Calculated properties

orthorhombic CoCu$_3$ [Cmmm], under uniaxial strain of +3% in the [100] direction by SevenNet-0 (machine-learned potential) => volume 11.7 Å³/atom
rhombohedral ZrTiN$_2$ [R$\bar{3}$m], biaxially strained by +2% in the (0001) plane by PBEsol => volume 10.8 Å³/atom
Zn5SSe2Te2 [R3m] by PET-MAD-S 1.6 (machine-learned potential) => volume 24.3 Å³/atom
trigonal TeSe [P3$_2$21], biaxially strained by -1.6% in the (0001) plane by PET-OMat-S+D3(BJ) (machine-learned potential) => volume 27.8 Å³/atom
trigonal Ga$_3$As$_2$Sb [P3m1] by MACE-MPA-0 (machine-learned potential) => volume 25.7 Å³/atom
orthorhombic SnSi [Pmma], ordered Pmm2 structure with 50% unlike-atom pairs by PBE => volume 27.7 Å³/atom
monoclinic WMoGeSi$_3$ [Cm], biaxially strained by +1% in the (001) plane by PBE => volume 14.4 Å³/atom
orthorhombic SrScSn$_2$Si$_2$ [Amm2] by PET-OMat-S (machine-learned potential) => volume 23.8 Å³/atom
tetragonal lanthanum disilicide (LaSi$_2$) [I4/mmm] by r2SCAN => volume 26.1 Å³/atom
cubic TaWMoRu [F$\bar{4}$3m] by PBE => volume 16.0 Å³/atom
trigonal Sn$_2$GeSeTe$_2$ [P$\bar{3}$m1], biaxially strained by -0.5% in the (10$\bar{1}$0) plane by PET-MAD-S 1.6 (machine-learned potential) => volume 28.7 Å³/atom
trigonal MgCd$_2$SeTe$_2$ [P3m1], under uniaxial strain of -1.6% in the [1$\bar{1}$00] direction by PET-OMat-S (machine-learned potential) => volume 33.0 Å³/atom
orthorhombic HfNb$_2$CN$_2$ [Imm2], under uniaxial strain of -1.2% in the [010] direction by PET-MAD-S 1.6 (machine-learned potential) => volume 11.2 Å³/atom
rhombohedral Li$_2$TaNbO$_6$ [R$\bar{3}$], under uniaxial strain of +3% in the [11$\bar{2}$0] direction by PET-MAD-S 1.6 (machine-learned potential) => volume 10.7 Å³/atom
hexagonal Cs$_3$Rb$_3$CoO$_4$ [P6$_3$mc] by PBE+U => volume 25.2 Å³/atom
β-H$_2$CdO$_2$ by PBE+D3(BJ) => volume 10.0 Å³/atom; vs experiment: H2CdO2 (Cm): volume = 9.85 Å³/atom (diffraction)